{"compound": "Ta2CaSr3O9", "space_group": "P2_1/c, monoclinic", "system": "ion: Mn2+", "method": "a hybrid's calculation of manganese's light (HSE06 ΔSCF on r²SCAN+U's structure, scaled to measurement)", "emission energy Eem of Mn²⁺ [eV]": 1.86}
{"compound": "BiAl2Sb", "space_group": "R3m, rhombohedral", "system": "(11-20) surface plane", "method": "DFT-r2SCAN", "remark": "on (11−20), N next to Al, H to Sb", "r2SCAN activation energy for dissociation of adsorbed NH3 [eV]": 1.33, "DFT-r2SCAN transition-state energy for bond cleavage in NH3 [eV]": -0.04, "adsorption energy ΔE_ads of NH3 dissociated into neighboring fragments, calculated with r2SCAN [eV]": -0.56}
{"compound": "ScZr3N", "space_group": "Pm-3m", "method": "DFT-r2SCAN", "bulk modulus B0 [GPa]": 128}
{"compound": "Sc2GaSi2", "space_group": "P4/mbm", "method": "DFT-r2SCAN", "total magnetic moment per atom [Bohr magnetons per atom]": 0.00}
{"compound": "Ca2ScOsO6", "space_group": "P21/c", "method": "DFT-r2SCAN", "enthalpy of formation [eV atom⁻¹]": -2.79}
{"compound": "K4TiSiAs4", "space_group": "I222", "method": "r²SCAN+rVV10", "theoretical density [g/cm3]": 3.02, "formation energy with respect to competing phases [meV atom⁻¹]": -11, "cohesive energy [eV atom⁻¹]": 3.27}
{"compound": "Ga2MgGeP4", "space_group": "Pc, monoclinic", "method": "DFT-r2SCAN", "total magnetic moment per atom [Bohr magnetons per atom]": 0.00}
{"compound": "Al2SrO4", "space_group": "C2, monoclinic", "method": "an estimate of Ce³⁺'s light (r²SCAN+U ΔSCF and a learned potential's force constants)", "estimated Ce³⁺ Stokes shift [eV]": 0.37, "est. emission FWHM per band (Ce³⁺ doublet, 300 K) [meV]": 244}
{"compound": "Co5Ge", "space_group": "C2/m, monoclinic", "method": "DFT-r2SCAN", "total magnetic moment per atom [Bohr magnetons per atom]": 1.35}
{"compound": "Ti4ON", "space_group": "P-3m1", "method": "DFT-r2SCAN", "theoretical density [g/cm3]": 5.02, "formation energy with respect to competing phases [meV atom⁻¹]": 16, "cohesive energy [eV atom⁻¹]": 6.10, "electronic density of states at the Fermi level N(EF) [per eV per atom]": 0.47}
{"compound": "CsCdAl2As3", "space_group": "Ama2", "method": "DFT-r2SCAN", "bulk modulus B0 [GPa]": 52}
{"compound": "CoNi2", "space_group": "P-3m1", "system": "(01-12) surface", "method": "DFT-r2SCAN", "work function φ [eV]": 4.66}
{"compound": "half-Heusler SnAuMn", "system": "(100) surface plane", "method": "DFT-r2SCAN", "work function φ [eV]": 4.43}
{"compound": "ZrHf2Lu2C2N3", "space_group": "I4/mmm, tetragonal", "method": "DFT-r2SCAN", "theoretical density [g/cm3]": 11.32, "formation energy with respect to competing phases [meV atom⁻¹]": 35, "cohesive energy [eV atom⁻¹]": 7.31, "electronic density of states at the Fermi level N(EF) [per eV per atom]": 0.14}
{"compound": "Pt4Ge2SiB", "space_group": "P21", "method": "DFT-PBEsol", "modulus of rigidity (G) [GPa]": 62, "E-modulus [GPa]": 164}
{"compound": "Al16O23", "space_group": "P1, triclinic", "method": "r²SCAN+rVV10", "enthalpy of formation [eV atom⁻¹]": -3.22}
{"compound": "RuBi12O20", "space_group": "R3, rhombohedral", "method": "DFT-HSE06", "calculated energy gap [eV]": 2.35}
{"compound": "RuSmGe", "space_group": "I4/mmm, tetragonal", "method": "DFT-r2SCAN", "remark": "4f moments left out", "total magnetic moment per atom [Bohr magnetons per atom]": 0.00}
{"compound": "Lu5Bi3S12", "space_group": "C2", "method": "r²SCAN+rVV10", "enthalpy of formation [eV atom⁻¹]": -1.59}
{"compound": "HgAl2Se2", "space_group": "P-3m1", "method": "r²SCAN+rVV10", "total magnetic moment per atom [Bohr magnetons per atom]": 0.00}
{"compound": "Al2Ir2Ba", "space_group": "P4/nmm, tetragonal", "method": "r²SCAN+rVV10", "bulk modulus B0 [GPa]": 55}
{"compound": "BeCu2GeS4", "space_group": "I-42m, tetragonal", "method": "DFT-r2SCAN", "theoretical density [g/cm3]": 4.08, "formation energy with respect to competing phases [meV atom⁻¹]": 26, "cohesive energy [eV atom⁻¹]": 4.00}
{"compound": "HfCuCsSe3", "space_group": "Cmcm, orthorhombic", "method": "an optimally tuned hybrid with spin-orbit coupling", "calculated energy gap [eV]": 1.49, "lab value": "band gap 1.2 eV (powder, diffuse reflectance)"}
{"compound": "RhYO3", "space_group": "Cmcm, orthorhombic", "system": "(130) surface plane", "method": "DFT-r2SCAN", "ionization potential [eV]": 3.40}
{"compound": "PtGe3O8", "space_group": "P-42_1m, tetragonal", "method": "DFT-PBEsol", "enthalpy of formation [eV atom⁻¹]": -1.45}
{"compound": "Co2SnGe", "space_group": "P21/c", "method": "DFT-HSE06", "calculated direct gap Eg^dir [eV]": 0.49}
{"compound": "fluorite-type NiSi2", "system": "temperature: 1200", "method": "PET-MAD, by classical dynamics at 300 K", "linear expansion coefficient α at 300 K from uMLIP molecular dynamics [10⁻⁶/K]": 15.1}
{"compound": "VCu2O4", "space_group": "I4_1/amd, tetragonal", "method": "r²SCAN+U", "bulk modulus B0 [GPa]": 87}
{"compound": "Ga3Mg3NaTe8", "space_group": "P-4, tetragonal", "method": "DFT-r2SCAN", "enthalpy of formation [eV atom⁻¹]": -0.73}
{"compound": "Ga2S3", "space_group": "R-3m, rhombohedral", "method": "r²SCAN+rVV10", "atomic volume [Å^3/atom]": 18.9, "lab value": "Ga2S3 (Cc): volume 21.34 Å³/atom (294 K, diffraction)"}
{"compound": "LiIn3Al2As4Te2", "space_group": "P-4m2", "method": "r²SCAN+rVV10", "remark": "with spin-orbit coupling", "formation energy with respect to competing phases [meV atom⁻¹]": 31}
{"compound": "Zr3Pt3In2Sb", "space_group": "Imm2", "method": "DFT-r2SCAN", "enthalpy of formation [eV atom⁻¹]": -1.03}